| compound | symmetry | case | functional | mean atomic volume [Å^3/atom] | measured |
|---|---|---|---|---|---|
| α-cristobalite SiO2 | P41212, no. 92 | biaxial ε∥ = -1%, (100) plane | PW91 | 13.3 | unstrained SiO2 (P41212): volume 14.40 Å³/atom (338 K, diffraction) |
| hexagonal MoRe3 | P63/mmc, no. 194 | - | DFT-PBEsol | 14.8 | - |
| La4LuSc3O12 | P-1 | - | PET-MAD-S 1.6 (machine-learned potential) | 13.5 | - |
| hexagonal WSi2 | P6222 | +2.4% biaxial strain in the (0001) plane | DFT-PBE | 14.1 | unstrained WSi2 (I4/mmm): volume 13.48 Å³/atom (diffraction) |